DFT results

PtSeTe in P3m1, (11-20) surface, 3.9 Å film | PBEsol | surface energy 0.71 J/m²
InSb-I, (110) surface, 7.0 Å film | r2SCAN (remark: doubtful: it includes the strain energy of another functional's geometry) | surface energy 0.47 J/m²
ZnCd3Te4 in Cm, (010) surface, 4.5 Å film | r2SCAN (remark: doubtful: it includes the strain energy of another functional's geometry) | surface energy 0.21 J/m²
AgNaCs2F6 in I4/mmm | PET-MAD-S 1.6 (machine-learned potential) | shear modulus (Hill average) 20.18 GPa | Young's modulus (Hill average) 50.88 GPa | highest zone-centre vibration of the computed cell 527.1 cm⁻¹ | Poisson's ratio (Hill average) 0.260 | longitudinal speed of sound in a polycrystal 3.607 km/s | transverse speed of sound in a polycrystal 2.053 km/s
Hf4Sn2SiGeO16 in Pmmm | PBE | formation energy -2.58 eV per atom
Cd2MgS2Se in P3m1, (11-20) surface, 8.4 Å film | PBE | calculated band gap 1.98 eV
monteponite (CdO) | optB88-vdW | longitudinal speed of sound in a polycrystal 5.324 km/s | transverse speed of sound in a polycrystal 2.705 km/s | elastic Debye temperature 381.4 K [experiment: Debye temperature = 255 K (NaCl structure, diffraction, divalent-ion scattering factors, X-ray Debye-Waller factors)]
Sc2O3 in R-3 | MACE-MPA-0+D3(BJ) (machine-learned potential) | volume 12.3 Å³ per atom [experiment: Sc2O3 (Ia-3): volume = 11.89 Å³/atom (296 K, diffraction)]